{"compound": "monoclinic In2N7Sc5", "space_group": "C2/m, #12", "system": "neutral nitrogen vacancy (next to 1 In and 5 Sc), 42-atom host supercell, chemical potentials taken from the elemental phases", "method": "PBEsol", "remark": "doubtful: it includes the strain energy of another functional's geometry", "defect formation energy [eV]": 2.91}
{"compound": "hexagonal CTa", "space_group": "P63mc, #186", "system": "(10-10) slab, 8.8 Å thick layer", "method": "PBEsol", "calculated bandgap [eV]": 0.00}
{"compound": "tetragonal O6Pb2SnZr", "space_group": "P4mm, #99", "method": "SevenNet-0 (machine-learned potential)", "formation energy from the elements [eV/atom]": -1.95}
{"compound": "monoclinic ClI5Na6", "space_group": "C2/m, #12", "method": "PBEsol", "formation energy from the elements [eV/atom]": -1.47}
{"compound": "orthorhombic AlCu6Ti", "space_group": "Pmm2, #25", "method": "EAM (force field)", "remark": "doubtful: it relaxed to a cell whose proportions differ from the given one's by over 8%", "mean atomic volume [Å³ per atom]": 13.4}
{"compound": "trigonal Cu2GaO4Sc", "space_group": "P-3m1, #164", "system": "zinc substitutional on gallium, substitution level 1/4", "method": "PBE", "calculated max. energy gap near E_F [eV]": 1.445, "calculated HOMO-LUMO energy gap ΔE_HL [eV]": 0.000}
{"compound": "tetragonal AsBeLi", "space_group": "P4/nmm, #129", "system": "(100) slab, 7.5 Å thick layer", "method": "PBE", "average nearest-neighbor distance [Å]": 2.357, "vertical distance between the film's topmost and bottommost nuclei [Å]": 5.769, "minimum interatomic distance [Å]": 2.193}
{"compound": "MgTiCu2", "space_group": "P4/mmm", "system": "(110) surface, 6.6 Å film", "method": "PBE", "density of states within about 0.2 eV of the Fermi energy [states/eV per atom]": 0.901, "maximum atom-resolved spin moment [Bohr magnetons]": 0.624}
{"compound": "hexagonal NTa", "space_group": "P63/mmc, #194", "system": "carbon substitutional on nitrogen, substitution level 1/18", "method": "r2SCAN", "density of states within about 0.4 eV of the Fermi energy [states/eV per atom]": 0.187}
{"compound": "alpha-O3W", "space_group": "P4/ncc, #130", "system": "(100) slab, 13.4 Å thick layer", "method": "HSE06", "calculated bandgap [eV]": 2.15, "measured": "bulk O3W (phase not stated): band gap = 2.7 eV (indirect, approximate)"}
{"compound": "W2Se3S", "space_group": "Cm", "system": "sheet, 2 layers", "method": "PBE+D3(BJ)", "remark": "doubtful", "CBM depth below vacuum [eV]": 3.70}
{"compound": "orthorhombic AlAs4Ga4Sb", "space_group": "Imm2, #44", "method": "PBE", "B_0 [GPa]": 58}
{"compound": "tetragonal BeO2Zn", "space_group": "I-42d, #122", "system": "(110) slab, 9.0 Å thick layer", "method": "PBE+D3(BJ)", "CBM depth below vacuum [eV]": 3.54}
{"compound": "monoclinic GeSi5Ti2W", "space_group": "C2, #5", "method": "LAK", "density of states within about 0.4 eV of the Fermi energy [states/eV per atom]": 0.275}
{"compound": "tetragonal BaF4Sn", "space_group": "P4/nmm, #129", "system": "nanosheet, 2L", "method": "LDA", "CBM depth below vacuum [eV]": 2.20}
{"compound": "3R-MoS2", "space_group": "R3m", "system": "sheet, 5 layers", "method": "PBE", "remark": "doubtful", "ionization energy [eV]": 4.94, "measured": "MoS2 (2H monolayer, P63/mmc): ionisation energy = 6.02 eV (monolayer, UPS)"}
{"compound": "tetragonal O2Zr", "space_group": "P42/nmc, #137", "method": "PBEsol", "calculated max. energy gap near E_F [eV]": 3.978, "calculated HOMO-LUMO energy gap ΔE_HL [eV]": 3.978, "measured": "band gap = 5.8 eV (tetragonal)"}
{"compound": "B3 CTi", "method": "HSE06", "calculated bandgap [eV]": 1.10}
{"compound": "tetragonal SSeTa4", "space_group": "P4mm, #99", "method": "LDA", "density of states within about 0.2 eV of the Fermi energy [states/eV per atom]": 0.520}
{"compound": "monoclinic Cl4FeK", "space_group": "P21/c, #14", "system": "neutral chlorine vacancy (site 2 of 4), 24-atom host supercell, chemical potentials taken from the elemental phases", "method": "PBEsol", "defect formation energy [eV]": 1.31}
{"compound": "HfO4Zr", "system": "nanosheet", "method": "HSE06", "CBM depth below vacuum [eV]": 2.74}
{"compound": "orthorhombic Cr2O5", "space_group": "Pmmn, #59", "system": "nanosheet, 1L", "method": "revPBE", "remark": "doubtful", "ionization energy [eV]": 6.37}
{"compound": "Mo3Nb2", "system": "(100) slab, approximately 13 Å thick, {211} in cubic notation, with rhenium replacing the outermost molybdenum", "method": "r2SCAN", "density of states within about 0.2 eV of the Fermi energy [states/eV per atom]": 0.673}
{"compound": "tetragonal HfO8TiZr2", "space_group": "I-4, #82", "system": "neutral oxygen vacancy (3-fold site), 24-atom host supercell, chemical potentials taken from the elemental phases", "method": "PBE", "defect formation energy [eV]": 5.78}
{"compound": "trigonal CdPbSSe", "space_group": "P3m1, #156", "system": "(11-20) slab, 6.1 Å thick layer", "method": "r2SCAN", "CBM depth below vacuum [eV]": 3.64}
{"compound": "monoclinic Cl2GeP2Zn2", "space_group": "C2, #5", "system": "nanosheet, 2L", "method": "HSE06@PBE", "calculated bandgap [eV]": 0.78}
{"compound": "I2Zn", "system": "selenium substitutional on iodine in a sheet, substitution level 1/24", "method": "HSE06", "ionization energy [eV]": 6.74}
{"compound": "hexagonal GaN3Sr3", "space_group": "P63/m, #176", "method": "PBEsol", "mean atomic volume [Å³ per atom]": 18.8, "measured": "volume = 19.25 Å³/atom (235 K, diffraction)"}
{"compound": "rock-salt KCl", "space_group": "Fm-3m", "system": "(001) surface, 9.4 Å film", "method": "PBE+D3", "CBM depth below vacuum [eV]": 1.18, "measured": "KCl (Fm-3m): electron affinity = 0.413 eV"}
{"compound": "corundum-type O3V2", "space_group": "R-3c, #167", "method": "PBE", "density of states within about 0.4 eV of the Fermi energy [states/eV per atom]": 0.868, "maximum atom-resolved spin moment [Bohr magnetons]": 1.076, "measured": "ordered moment = 1.2 μB (for V)"}
{"compound": "RbCuBr3", "space_group": "Pbcn", "system": "(010) surface, 12.2 Å film", "method": "LDA", "remark": "not the ground state; doubtful: it includes the strain energy of another functional's geometry", "E_surf [J/m^2]": 0.19}
{"compound": "Zn6S2Se3Te", "space_group": "Pm", "method": "r2SCAN", "lattice parameter along the a axis [Å]": 6.915, "b [Å]": 4.001, "unit-cell parameter c [Å]": 9.777, "density ρ [g/cc]": 5.039, "average nearest-neighbor distance [Å]": 2.398, "angle between the a and c axes of the conventional cell [deg]": 90.14}